Mn2O3 (R-3): theory against experiment

Lattice constant c
- calculated, r²SCAN: 25.47 Å
- expt.: 25.769 Å (diffraction)

Lattice constant a
- calculated, r²SCAN: 10.37 Å
- expt.: 10.304 Å (diffraction)

Volume
- calculated, r2SCAN+U: 10.02 Å³/atom
- calculated, r²SCAN: 9.886 Å³/atom
- calculated, SevenNet-l3i5 (machine-learned potential): 10.47 Å³/atom
- calculated, GGA-PBEsol: 9.684 Å³/atom
- expt.: 9.87 Å³/atom (diffraction)